First-principles data

We ran PET-OMat-S (machine-learned potential) on BaTi2SnO6 (space group P4/mmm) and found that its volume is 12.7 Å³/atom. When LaInSb (space group I4_1md) (0.5 GPa) is calculated with r²SCAN, the volume is 30.9 Å³/atom. We ran PBEsol on alumina (space group R3m) (-0.75% isotropic strain within the (0001) plane) and found that its volume is 9.0 Å³/atom. In the lab, unstrained Al2O3 (R-3c) shows a volume of 8.50 Å³/atom (diffraction). We ran r²SCAN on FeB-type zirconium monosilicide and found that its volume is 17.7 Å³/atom. In the lab, it shows a volume of 17.41 Å³/atom (diffraction).